Task: estimate the DFT-r2SCAN result for Ba2 In1 Zn1 (P4/mmm, tetragonal).
Answer: orbital-resolved DOS at E<sub>F</sub> for Ba 5d (eV⁻¹ per Ba atom) 0.61, orbital-resolved DOS at E<sub>F</sub> for Zn 3d (eV⁻¹ per Zn atom) 0.004, orbital-resolved DOS at E<sub>F</sub> for In 5s (eV⁻¹ per In atom) 0.039 and orbital-resolved DOS at E<sub>F</sub> for In 5p (eV⁻¹ per In atom) 1.08

Task: estimate the DFT-r2SCAN result for B5 Eu1 F3 O7 (Cmc2<sub>1</sub>, orthorhombic).
Answer: elastic modulus c<sub>11</sub> 200 GPa, elastic modulus c<sub>12</sub> 2.9 GPa, elastic modulus c<sub>13</sub> 12.5 GPa, elastic modulus c<sub>22</sub> 84.1 GPa, elastic modulus c<sub>23</sub> 5.7 GPa and elastic modulus c<sub>33</sub> 57.8 GPa

Q: What does DFT-r2SCAN give for FrK2CoO2 (I4/mmm)?
A: The m<sub>n</sub>* parallel to the (001) plane is 0.40 m_e and the electron effective mass along [001] is 38 m_e.

Task: estimate the DFT-r2SCAN result for Ga12 Ni6 Sr1 (R-3m, rhombohedral).
Answer: small-sphere absorption in water over the 400–700 nm range 12 μm²/μm³ and small-sphere absorption in water over the 700–1350 nm range 3.3 μm²/μm³

Q: What does r2SCAN+U give for Ba4MnTa3O12 (Im-3m)?
A: The enthalpy of formation is -3.22 eV atom⁻¹.

Q: What does DFT-r2SCAN give for Cu6 In6 Zr1 (Immm, orthorhombic)?
A: The average volume per atom is 16.9 Å³/atom.

Q: What does DFT-HSE06 give for Pb2FeO2BrCl (Cm)?
A: The calculated band gap is 2.69 eV.

Q: What does r2SCAN+rVV10 give for the 121Sb Mössbauer spectrum of Sc4ZrSb5 (Immm)?
A: The ⟨δ⟩ relative to InSb is 1.40 mm/s.

Q: What does r2SCAN+rVV10 give for geminite (CuHAsO<sub>4</sub>·H<sub>2</sub>O)?
A: The average volume per atom is 9.9 Å³/atom.
In experiments on it, the volume is 10.14 Å³/atom (diffraction).

Task: estimate the DFT-r2SCAN result for Rh1 Sm1 Sn1 (P-62m, hexagonal).
Answer: real part of the dielectric function at 633 nm 9.1 and imaginary permittivity ε″ at 633 nm 20

Task: estimate the r2SCAN+rVV10 result for Na2Au2UTe4 (C2/m).
Answer: principal component of the electric field gradient at the sodium site 0.39 ×10²¹ V/m², η of the EFG at Na 0.07, size of the Na NMR quadrupolar coupling C<sub>Q</sub> 0.973 MHz and highest Na NQR frequency 0.487 MHz

Task: estimate the DFT-r2SCAN result for Ge1 Pd1 Sc1 (P-62m, hexagonal).
Answer: closest Pd–Ge contact distance 2.57 angstrom and closest Sc–Ge contact distance 2.81 angstrom

Task: estimate the r2SCAN+rVV10 result for Bi3 Ca2 In2 (C2/m, monoclinic).
Answer: Drude plasma frequency 3.04 eV, Fermi velocity v<sub>F</sub> (rms) 7.37 ×10⁵ m/s, product of electrical resistivity ρ and carrier mean free path λ 42.2 ×10⁻¹⁶ Ω m², plasma frequency along the direction where it is lowest 0.82 eV, largest intraband plasma frequency 3.97 eV and electrical resistivity times electron mean free path (ρ·λ) for transport along the best axis 28.5 ×10⁻¹⁶ Ω m²

Task: estimate the DFT-r2SCAN result for Ca3 Rh2 (R-3, rhombohedral).
Answer: energy width ΔE of the hyperbolic window 0.00 eV and mean interband ε″ (800–2500 nm) 29

Q: What does DFT-r2SCAN give for NaNdTiO4 (P4/nmm)?
A: The B/G is 2.19, the P-wave velocity V<sub>P</sub> is 6.27 km/s, the speed of sound (transverse waves) is 3.34 km/s, the average elastic wave velocity v<sub>m</sub> is 3.74 km/s, the T<sub>D</sub> is 474 K and the amorphous limit of the lattice thermal conductivity is 1.3 W/m·K.

Q: What does DFT-r2SCAN give for Br2 Cl2 K2 Pd1 (Pmm2, orthorhombic)?
A: The r2SCAN E<sub>g</sub> w/o SOC is 1.48 eV.

Q: What does DFT-r2SCAN give for Li2NpPuF8 (I-4)?
A: The average volume per atom is 13.3 Å³/atom.

Task: estimate the DFT-r2SCAN result for Cu1 F1 O3 Sb1 (P-1, triclinic).
Answer: absolute value of the spin moment μ<sub>S</sub> at the Cu site (SOC included) 0.66 μ_B

Task: estimate the r2SCAN+rVV10 result for LuBi3O4Cl4 (Amm2).
Answer: density-of-states mass m<sub>d</sub>* for holes 3.3 m_e, effective density of states at the valence band edge at 300 K 1.5e+20 cm^-3 and energy spacing of the two uppermost valence bands 0.21 eV

Q: What does DFT-r2SCAN give for Hf3TaNi12 (P4/mmm)?
A: The first-neighbor distance r(Ni–Ni) is 2.56 angstrom, the closest Ta–Ni contact distance is 2.56 angstrom and the closest Hf–Ni contact distance is 2.61 angstrom.

Task: estimate the DFT-r2SCAN result for Sc5 Sn3 (P6<sub>3</sub>/mcm, hexagonal).
Answer: elastic modulus c<sub>11</sub> 167 GPa, elastic modulus c<sub>12</sub> 53.4 GPa, elastic modulus c<sub>13</sub> 32.3 GPa, elastic modulus c<sub>33</sub> 134 GPa and elastic modulus c<sub>44</sub> 53.7 GPa

Q: What does r2SCAN+rVV10 shifted to the HSE06 gap give for CsPbRhCl6 (P312)?
A: The n(E ⊥ c) at 589 nm is 1.90 and the index of refraction along c at a wavelength of 589 nm is 1.85.

Task: estimate the DFT-r2SCAN result for La2 Ni2 Ru1 (C2/c, monoclinic).
Answer: average net Bader charge per La atom 1.18 e, average net Bader charge per Ni atom -0.66 e and average net Bader charge per Ru atom -1.04 e

Q: What does DFT-r2SCAN give for ScRuRhIn (Pmmm)?
A: The λ<sub>dip</sub> (reflectance) is 410 nm and the R at the reflectance dip is 43 %.

Task: estimate the DFT-r2SCAN result for Fe1 Ga2 Ta6 (P-62m, hexagonal).
Answer: average net Bader charge per Ta atom 0.62 e, average net Bader charge per Fe atom -1.46 e and average net Bader charge per Ga atom -1.14 e

Q: What does DFT-r2SCAN give for B1 O3 Y1 (P-1, triclinic)?
A: The effective mass of holes at an angle of 6° to [1−1−1] is 1.3 m_e, the effective mass of holes at an angle of 5° to [01−1] is 3.0 m_e and the effective mass of holes at an angle of 20° to [111] is 12 m_e.

Q: What does r2SCAN+rVV10 shifted to the HSE06 gap give for Ba1 Cu1 Se2 Sm1 Te1 (Cmcm, orthorhombic)?
A: The n(0) is 2.63, the ε<sub>inf</sub> is 6.91, the index of refraction n for 589 nm light is 2.91, the long-wavelength birefringence is 0.124, the optical anisotropy Δn (589 nm) is 0.139 and the photon energy hν at the 1 per micron onset of direct absorption is 2.23 eV.

Q: What does DFT-r2SCAN give for In1 La4 Y1 (P2<sub>1</sub>/m, monoclinic)?
A: The mean Bader atomic volume of lanthanum is 33.0 Å3, the mean Bader atomic volume of yttrium is 26.8 Å3 and the mean Bader atomic volume of indium is 41.8 Å3.

Q: What does DFT-r2SCAN give for Ag1 Fe1 La2 N1 (P4/mmm, tetragonal)?
A: The bulk modulus K is 87 GPa.

Task: estimate the DFT-r2SCAN result for ScAg3 (Pmmn).
Answer: energy width ΔE of the hyperbolic window 0.00 eV and mean interband ε″ (800–2500 nm) 29

Task: estimate the r2SCAN+rVV10 result for Ag1 Au1 S2 Te2 (P2/c, monoclinic).
Answer: elastic modulus c<sub>46</sub> -6.5 GPa

Q: What does DFT-r2SCAN give for MoCo2Pt (I-4m2)?
A: The imaginary dielectric function ε<sub>2</sub> (interband only) at 3 eV is 32 and the imaginary dielectric function ε<sub>2</sub> (interband only) at 5 eV is 7.3.